Calculations on La2CuNi2 (Immm) with PET-OMat-S (machine-learned potential) yield a frequency of the lowest Γ-point optical mode (negative values denote imaginary frequencies) of 83.07 1/cm.
Calculations on KOsF6 (R-3m) with vdW-DF-C09 yield a frequency of the lowest Γ-point optical mode (negative values denote imaginary frequencies) of -66.53 1/cm.
Calculations on α-PbO2-type germanium oxide (shear strain of +1.5% between the [010] and [100] directions) with r²SCAN yield a frequency of the lowest Γ-point optical mode (negative values denote imaginary frequencies) of 198.8 1/cm, a relative permittivity εr (electronic contribution, averaged over directions) of 4.106 and an orientationally averaged refractive index in the long-wavelength limit of 2.026. Experimentally, unstrained GeO2 (P42/mnm) has an electronic permittivity of 4.4 (along c). Experimentally, unstrained GeO2 (amorphous) has a refractive index of 1.607 (at 589 nm).
With LDA, we obtain for hcp metallic silver (P6_3/mmc) (shear strain of +0.75% between the [11-20] and [0001] directions) a frequency of the lowest Γ-point optical mode (negative values denote imaginary frequencies) of 70.89 1/cm.